[PET-MAD-S 1.6 (machine-learned potential)] Nb₄N₃ (R3̄m, no. 166): lowest optical-branch frequency at the BZ center (negative for an imaginary mode) = 79.66 cm⁻¹
[r2SCAN meta-GGA] CoWF₆ (R3̄, no. 148): maximum spin magnetic moment on a single atom = 2.643 μ_B
[r2SCAN+D4] BaSrAl₃GaO₈ (P3, no. 143): cell volume per atom = 13.7 Å³/atom
[HSE06 hybrid DFT] RbZnP (P6₃/mmc, no. 194): calculated minimum direct band gap = 1.451 eV
[DFT (PBEsol)] TaVPt₆ (Cmmm, no. 65), +2.4% equibiaxial strain in (001), other strain components zero: average DOS within approximately ±0.2 eV of the Fermi level = 0.637 states/eV per atom, spin polarization P close to the Fermi level = 21.90 %, maximum spin magnetic moment on a single atom = 0.853 μ_B, energy difference ΔE with respect to the unstrained lattice = 33.36 meV per atom, mean in-plane stress (negative in compression) = 13.91 GPa
[HSE06 hybrid DFT] Fe₂PtPd (P4/mmm, no. 123), (001) plane strained biaxially by +0.8%: magnetic moment = 1.87 μ_B/atom
[DFT (PBEsol)] Ti3TaNb2W3Al3 (Cmm2): longitudinal sound speed in the polycrystalline material = 5.247 km/s, transverse sound velocity vt of the polycrystalline aggregate = 2.735 km/s, elastic Debye temperature θD = 360.6 K
[revTPSS] VSeBr (P21/m), at 6 GPa: magnetic moment = 0.67 μ_B/atom
[RS-DDH] InAl₃P₂Sb₂ (Cm, no. 8), (001) plane strained biaxially by -2%: calculated minimum direct band gap = 1.559 eV
[N12] RuPtCuAl (F4̄3m, no. 216): c44 = 112.6 GPa, Poisson's ratio (Voigt–Reuss–Hill average) = 0.324, longitudinal sound speed in the polycrystalline material = 5.131 km/s, transverse sound velocity vt of the polycrystalline aggregate = 2.617 km/s, elastic Debye temperature θD = 368.9 K
[PET-OMAD-S+D3(BJ) (machine-learned potential)] Au₂ZnSiS₄ (Pmn2₁, no. 31) (remark: without LO-TO splitting): highest-frequency Γ mode without LO–TO splitting = 530 cm⁻¹
[evGW@r2SCAN] α-AgGaO₂, shear strain of +4.5% between the [11̄00] and [112̄0] directions: calculated band gap = 2.29 eV [experiment: unstrained AgGaO2 (3-layer polytype, R-3m): band gap = 2.5 eV (powder, diffuse reflectance)]
[evGW0@r2SCAN] AgIn2PS2 (I-4m2), on the lattice of AgIn2AsS2: calculated band gap = 0.95 eV
[HSE06 hybrid DFT] Y4CS3 (I4/mmm): cell volume per atom = 20.0 Å³/atom
[DFT-LDA] Ti2S3Te (Pmn21): average DOS within approximately ±0.4 eV of the Fermi level = 0.430 states/eV per atom
[DFT (PBEsol)] BaIrSiO6 (P312), +2% uniaxial strain along [11-20], other dimensions held (remark: doubtful): energy difference ΔE with respect to the unstrained lattice = 3.658 meV per atom, uniaxial stress σ (positive in tension) = 4.337 GPa